Within DD-r2SCANH, a Ru_Si center in thortveitite-type yttrium disilicate (10% Ru doping) is found to have a theoretical widest gap near the Fermi level of 5.042 eV and a theoretical gap between filled and empty levels of 5.042 eV. An O_Cl center (2-fold site) in MgTl₂Cl₄ (C2/m) (12.5% O doping) was studied in r²SCAN (remark: doubtful), where its theoretical widest gap near the Fermi level equals 2.063 eV. A neutral Te interstitial in Sr3Sb2S4Te2 (R-3m) (33-atom cell) was studied in LDA, where its theoretical widest gap near the Fermi level equals 0.607 eV and its theoretical gap between filled and empty levels equals 0.607 eV. Within LDA+U, Cr substituting for Ag in AgNCO (Cmcm) (25% Cr) (remark: doubtful: the moment doesn't fit the electron count, so bands are partly filled on this k-mesh) is found to have a theoretical widest gap near the Fermi level of 0.690 eV and a theoretical gap between filled and empty levels of 0.000 eV. In the lab, undoped AgNCO (Cmcm) shows an optical gap of 4.0 eV (optical). Within GW (G0W0 from r2SCAN), an I_Cl center in Li₂ClBr (I4̄2d) (substitution level 1/8) is found to have a theoretical widest gap near the Fermi level of 7.199 eV and a theoretical gap between filled and empty levels of 7.199 eV. An As_Se center (site 2 of 3) in La₃AgSnSe₇ (P6₃) (substitution level 1/14) was studied in M08-SO (remark: doubtful: the run may have ended in a false, metastable or unconverged electronic or spin state), where its theoretical widest gap near the Fermi level equals 0.648 eV, its theoretical gap between filled and empty levels equals 0.000 eV, its net spin moment of the cell equals 0.000 μB and its largest spin moment on one atom equals 0.000 μB. Within GW (G0W0 from r2SCAN), MgFeAlO₄ (Imma) is found to have a theoretical widest gap near the Fermi level of 4.813 eV and a theoretical gap between filled and empty levels of 4.813 eV. A neutral V_Cl center in Ca₂NiTe₄O₁₀Cl₂ (P1̄) (38-atom supercell) was studied in SOGGA (remark: doubtful), where its theoretical widest gap near the Fermi level equals 0.479 eV. A Ge_Si center (site 5 of 5) in SnSi₇C₈ (Pmm2) (3.57% Ge doping) was studied in HISS+SOC, where its theoretical widest gap near the Fermi level equals 2.293 eV and its theoretical gap between filled and empty levels equals 2.293 eV. Within HSE06, Cs₂KRhCl₆ (Fm3̄m) is found to have a theoretical widest gap near the Fermi level of 3.420 eV and a theoretical gap between filled and empty levels of 3.420 eV. A neutral Na_K center in K₂NaIrCl₆ (I4/m) (30-atom supercell) was studied in HSE06, where its theoretical widest gap near the Fermi level equals 3.246 eV and its theoretical gap between filled and empty levels equals 3.246 eV. Ag substituting for Mg in MgIn2SnAs4 (I-42m) (1 in 5) was studied in HSE06, where its theoretical widest gap near the Fermi level equals 0.635 eV and its theoretical gap between filled and empty levels equals 0.000 eV. A neutral Ga-on-Al antisite (site 1 of 3) in ScGa2Al3N6 (P3m1) (36-atom cell) was studied in evGW0@r2SCAN, where its theoretical widest gap near the Fermi level equals 4.456 eV and its theoretical gap between filled and empty levels equals 4.456 eV. Within SCAN0, a neutral Se vacancy (site 1 of 5) in Ga8TeSe5S2 (P3m1) (48-atom cell) is found to have a theoretical widest gap near the Fermi level of 1.554 eV and a theoretical gap between filled and empty levels of 1.554 eV. In₅Al₂PAs₆ (Imm2) was studied in HSE06, where its theoretical widest gap near the Fermi level equals 1.033 eV and its theoretical gap between filled and empty levels equals 1.033 eV. Sb₂Se₂Te (R3̄m) was studied in HSE06, where its theoretical widest gap near the Fermi level equals 0.775 eV and its theoretical gap between filled and empty levels equals 0.775 eV. Within HISS, a Re_Lu center in fergusonite lutetium tantalate (C2/c) (substitution level 1/4) is found to have a theoretical widest gap near the Fermi level of 2.570 eV, a theoretical gap between filled and empty levels of 2.288 eV, a net spin moment of the cell of 2 μB and a largest spin moment on one atom of 1.244 μB. Within GAM, NaCl-type gallium nitride is found to have a theoretical widest gap near the Fermi level of 0.511 eV and a theoretical gap between filled and empty levels of 0.511 eV. In experiments on GaN (P63mc), the band gap is 3.39 eV (300 K). Mg₂Pb₂S₃Se (Pm) was studied in HSE06, where its theoretical widest gap near the Fermi level equals 1.323 eV and its theoretical gap between filled and empty levels equals 1.323 eV. Within HISS, a neutral V_Al center in InAl₂NP₂ (Imm2) (30-atom supercell) is found to have a theoretical widest gap near the Fermi level of 0.998 eV, a theoretical gap between filled and empty levels of 0.998 eV, a net spin moment of the cell of 1 μB and a largest spin moment on one atom of 0.443 μB. A Ba_Cs center in Cs₂KMoF₆ (Fm3̄m) (substitution level 1/6) was studied in HSEsol (remark: doubtful: the cell's symmetry or starting geometry may have kept it from a lower structure), where its theoretical widest gap near the Fermi level equals 2.347 eV and its theoretical gap between filled and empty levels equals 0.000 eV. Mg₃Cd₃S₂Se₄ (P3m1) was studied in WC, where its theoretical widest gap near the Fermi level equals 1.161 eV and its theoretical gap between filled and empty levels equals 1.161 eV. Within HLE17, Nb substituting for In in delafossite CuInO2 (R-3m) (1 in 7) (remark: doubtful: the moment doesn't fit the electron count, so bands are partly filled on this k-mesh) is found to have a theoretical widest gap near the Fermi level of 0.866 eV and a theoretical gap between filled and empty levels of 0.000 eV. Cu substituting for Al (site 2 of 2) in SrAl4O7 (C2/c) (1 in 16) was studied in HSE06, where its theoretical widest gap near the Fermi level equals 2.916 eV, its theoretical gap between filled and empty levels equals 2.098 eV, its net spin moment of the cell equals 2 μB and its largest spin moment on one atom equals 1.058 μB. In experiments on SrAl4O7 (C2/c), the optical gap is 5.11 eV (powder, doped with 15% Dy3+, combustion synthesis, UV absorption). Within HSE12s, a Mn_Cr center in CrVMoO₇ (P1̄) (substitution level 1/4) is found to have a theoretical widest gap near the Fermi level of 3.551 eV, a theoretical gap between filled and empty levels of 3.551 eV, a net spin moment of the cell of 13 μB and a largest spin moment on one atom of 3.529 μB. Rb₂BaO₂ (C2/m) was studied in HISS, where its theoretical widest gap near the Fermi level equals 1.178 eV and its theoretical gap between filled and empty levels equals 1.178 eV. Within r2SCAN+D3(BJ), Cs substituting for Rb in RbBe2F5 (C2) (12.5% Cs) is found to have a theoretical widest gap near the Fermi level of 8.294 eV and a theoretical gap between filled and empty levels of 8.294 eV. A neutral V_S center in Zn₄STe₃ (P1) (32-atom supercell) was studied in PBEsol+D3(BJ), where its theoretical widest gap near the Fermi level equals 1.569 eV and its theoretical gap between filled and empty levels equals 1.569 eV. In₃Ga₉Al₁₂Ge₂As₂₂ (Cm) (dopants on mutually distant sites) was studied in r2SCAN+D3(BJ)-ATM, where its theoretical widest gap near the Fermi level equals 0.909 eV and its theoretical gap between filled and empty levels equals 0.000 eV. Within DD-r2SCANH, a Fe_Nb center in wolframite-type scandium niobate (substitution level 1/4) is found to have a theoretical widest gap near the Fermi level of 2.979 eV, a theoretical gap between filled and empty levels of 2.979 eV, a net spin moment of the cell of 3 μB and a largest spin moment on one atom of 2.745 μB. Measurements on undoped ScNbO4 (monoclinic wolframite-type, P2/c) find a band gap of 4.8 eV (powder, UV-vis diffuse reflectance). Cu3TaS3Te (R3m) was studied in HSE06, where its theoretical widest gap near the Fermi level equals 2.434 eV and its theoretical gap between filled and empty levels equals 2.434 eV. A C_S center (site 1 of 3) in AgCd₂GaS₄ (Pmn2₁) (substitution level 1/16) was studied in PBEsol, where its theoretical widest gap near the Fermi level equals 0.641 eV and its theoretical gap between filled and empty levels equals 0.000 eV. Experimentally, undoped AgCd2GaS4 (Pmn21) has a band gap of 2.15 eV (300 K).